Compound & Space group & System & Functional & Result & lab value \\
\hline
Ba2LiAuAs2 & P-6m2, hexagonal & -2% biaxial strain in the (10-10) plane & GGA-PBEsol & mean atomic volume 25.6 Å³ per atom & - \\
ordered K1.5Na0.5N2Br & Cm, monoclinic & on the lattice of K3NaN4Cl2 & GGA-PBEsol & N(E) within ~0.2 eV of EF 0.500 states/eV per atom & - \\
ordered NaIn0.5Ga0.5S2 & I-4, tetragonal & - & HISS & calculated band gap Eg 3.87 eV & - \\
SrLa2Hg3 & P4/mmm, tetragonal & - & GGA-PBEsol & N(E) within ~0.2 eV of EF 0.999 states/eV per atom & - \\
HfTa2W3 & Amm2, orthorhombic & - & WC & N(E) within ~0.2 eV of EF 0.897 states/eV per atom & - \\
Tl3TeBr & C2/m, monoclinic & +3% biaxial strain in the (100) plane & GW (G0W0 from HSE06) & calculated Eg^dir 1.225 eV & - \\
Ca4Co & Pm-3m, cubic & - & HSE06 hybrid DFT & Poisson's ratio νH in the Hill approximation 0.244; vL (polycrystal) 4.736 km/s; transverse acoustic velocity vT in polycrystalline form 2.757 km/s; θD from elastic constants 281.0 K & - \\
CV2 & P-3m1 & +2.4% uniaxial strain along [11-20] & MS-B86bl & mean atomic volume 10.8 Å³ per atom & unstrained CV2 (Pbcn): volume = 10.99 Å³/atom (diffraction) \\
CuAgHgSnS4 & I-4, tetragonal & - & M05-2X & calculated Eg^dir 3.203 eV & - \\
Cs2TeCl4I2 & I4/m, tetragonal & - & GGA-PBEsol & bulk elastic modulus 11 GPa & - \\
ordered In0.25Ga0.5Al0.25Sb & I-42m, tetragonal & - & HSE06 hybrid DFT & calculated Eg^dir 0.811 eV & - \\
TiRu2PtAl2 & Cmmm, orthorhombic & - & vdW-DF3-opt2 & mean atomic volume 14.0 Å³ per atom & - \\